Calculated properties

When Ag2 Ca1 Se2 (space group P-3m1) (in the unit cell of SrAg$_2$Se$_2$) is calculated with r2SCAN meta-GGA (remark: without LO-TO splitting), the ω$_{max}$(Γ) is 170 1/cm. We ran HSE06 hybrid DFT on Ge5 Pb3 (space group Amm2) (remark: without LO-TO splitting) and found that its ω$_{max}$(Γ) is 237 1/cm. When ZnO (zinc(II) oxide) (space group P3m1) is calculated with r2SCAN meta-GGA (remark: without LO-TO splitting), the ω$_{max}$(Γ) is 560 1/cm. In experiments on ZnO (P63mc), the highest zone-centre phonon is 552 cm⁻¹ (the silent B1 mode, at 10 K, by inelastic neutron scattering, on a single crystal). We ran r2SCAN meta-GGA on CoB (cobalt monoboride) (space group Cmcm) ([010], [100] shear strain component = +1.12%) (remark: without LO-TO splitting) and found that its ω$_{max}$(Γ) is 711 1/cm. When Ruddlesden-Popper Ba$_2$ZrO$_4$ (space group I4/mmm) is calculated with SevenNet-l3i5+D3(BJ) (machine-learned potential) (remark: without LO-TO splitting), the ω$_{max}$(Γ) is 524 1/cm. We ran r2SCAN meta-GGA on MgZnSeS (space group I41md) (remark: without LO-TO splitting) and found that its ω$_{max}$(Γ) is 282 1/cm. When As1 La2 P4 Sc3 (space group Imm2) ((010) plane strained biaxially by +2.4%, remaining dimensions unchanged) is calculated with r2SCAN meta-GGA (remark: without LO-TO splitting), the ω$_{max}$(Γ) is 306 1/cm. We ran r2SCAN meta-GGA on Ba2 Ca6 La3 Sr1 (space group I4mm) ((110) plane strained biaxially by +3%, remaining dimensions unchanged) (remark: without LO-TO splitting) and found that its ω$_{max}$(Γ) is 148 1/cm. We ran r2SCAN meta-GGA on Ca2 Hg1 O3 (space group R-3m) (remark: without LO-TO splitting) and found that its ω$_{max}$(Γ) is 683 1/cm. When NiAs-type SnCu is calculated with DFT (PBEsol) (remark: without LO-TO splitting), the ω$_{max}$(Γ) is 236 1/cm. We ran PET-OMAD-S (machine-learned potential) on Pb3HgSn2Te6 (space group Amm2) (remark: without LO-TO splitting) and found that its ω$_{max}$(Γ) is 110 1/cm. We ran DFT (PBEsol) on YZn (space group Cmcm) (on the lattice of YAl) (remark: without LO-TO splitting) and found that its ω$_{max}$(Γ) is 176 1/cm. We ran SevenNet-0 (machine-learned potential) on Al1 Zn1 Zr2 (space group Pmmm) (remark: without LO-TO splitting) and found that its ω$_{max}$(Γ) is 234 1/cm. When Fe1 Ga1 Mn1 Ni1 (space group F-43m) (external pressure of 5 GPa) is calculated with HSE06 hybrid DFT (remark: doubtful: the run may have ended in a false, metastable or unconverged electronic or spin state; without LO-TO splitting), the ω$_{max}$(Γ) is 267 1/cm. We ran DFT (PBEsol) on ordered GaSe$_{0.5}$S$_{0.5}$ (space group R3m) (remark: without LO-TO splitting) and found that its ω$_{max}$(Γ) is 223 1/cm. Experimentally, GaSe0.5S0.5 (alloy, layered hexagonal, P63/mmc) has a highest zone-centre phonon of 340 cm⁻¹ (Raman spectroscopy). We ran DFT (PBEsol) on Li3 P1 Te4 (space group I-43m) (remark: without LO-TO splitting) and found that its ω$_{max}$(Γ) is 326 1/cm. We ran DFT (PBEsol) on Au1 Y3 Zn2 (space group P4/mmm) (remark: without LO-TO splitting) and found that its ω$_{max}$(Γ) is 163 1/cm. We ran DFT (PBEsol) on Ag3 Cl6 Cu1 Na2 (space group C2) ((100) plane strained biaxially by -3.6%, remaining dimensions unchanged) (remark: without LO-TO splitting) and found that its ω$_{max}$(Γ) is 252 1/cm. We ran DFT (PBEsol) on Ag1 As1 Cd1 S4 (space group I-4) (remark: without LO-TO splitting) and found that its ω$_{max}$(Γ) is 377 1/cm. We ran DFT-LDA on Bi1 In2 La1 Te4 (space group P2/m) (under biaxial strain of +3.6% in the (001) plane) (remark: without LO-TO splitting) and found that its ω$_{max}$(Γ) is 130 1/cm. When As3 In5 P1 Sb1 (space group R3m) is calculated with r2SCAN meta-GGA (remark: without LO-TO splitting), the ω$_{max}$(Γ) is 309 1/cm. We ran r2SCAN meta-GGA on Ta3Au (space group P4/mmm) (remark: without LO-TO splitting) and found that its ω$_{max}$(Γ) is 179 1/cm. We ran PET-OMat-S (machine-learned potential) on inverse Heusler Fe$_2$CoSi (under biaxial strain of -0.75% in the (001) plane) (remark: without LO-TO splitting) and found that its ω$_{max}$(Γ) is 323 1/cm. When HgGa2Se4 (space group P-42m) is calculated with PET-OMAD-S+D3(BJ) (machine-learned potential) (remark: without LO-TO splitting), the ω$_{max}$(Γ) is 263 1/cm.